vacancy-ordered double perovskite cesium hexachlorostannate (111) surface, d$_{slab}$ = 12.4 Å by DFT-PBE => calculated smallest direct gap 2.776 eV [measured: bulk Cs2SnCl6 (cubic vacancy-ordered perovskite, Fm-3m): optical gap = 4.4 eV (powder, optical absorption)]
SnCSi (P3m1, #156) by DFT-HSE06 => calculated smallest direct gap 0.453 eV
matlockite-type BaFCl (100) surface, d$_{slab}$ = 6.6 Å by HSE06@PBE => calculated smallest direct gap 5.985 eV
HfTiSe$_{4}$ (010) surface (P2$_{1}$/m, #11), d$_{slab}$ = 7.7 Å by DFT-HSE06 => calculated smallest direct gap 1.675 eV